Simulation summary

## Pb3Ti2SnO9 (Cm), +3% shear strain between [001] and [010]
GGA-PBEsol results
calculated lowest direct band-gap energy E_dir: 2.521 eV

## beta-NaFeO2-type MgSiN2, +3% uniaxial strain parallel to [100]
GGA-PBE results
calculated lowest direct band-gap energy E_dir: 4.368 eV
observed: MgSiN2 (Pna21): smallest direct gap 6.35 eV (film, optical transmittance)